compound & space group & system & theory & result & lab value \\
\hline
(11-20) BInP$_{2}$ surface & P3m1, #156 & 3.7 Å film & PBE & calculated smallest direct gap 0.906 eV & - \\
Td-Te$_{2}$W & - & 2D form, 2 layers & LDA & density of states within about 0.2 eV of the Fermi level 0.201 states/eV per atom & - \\
rock-salt YN & Fm-3m & - & HSE06@PBE & calculated smallest direct gap 1.705 eV & smallest direct gap 1.45 eV (powder, optical absorption edge) \\
Nb2MoN3 & P-6m2 & neutral Nb vacancy, 24-atom cell, from the pure elements & PBEsol & formation energy 2.8 eV & - \\
(110) InSn surface & P4/mmm, #123 & 9.4 Å film & MACE-MPA-0 (machine-learned potential) & surface energy 0.3 J/m2 & - \\
AlCuNbRu & Pmmm, #47 & neutral missing Cu atom, 32-atom cell & r2SCAN & density of states within about 0.4 eV of the Fermi level 0.514 states/eV per atom & - \\
Cd2ZnTe3 & P3m1 & In substituting for Zn, 1 in 4 & PBEsol & substitution energy 0.8 eV & - \\
(110) cubic BH$_{4}$K surface & F-43m, #216 & 9.4 Å film & LDA & surface energy 0.3 J/m2 & - \\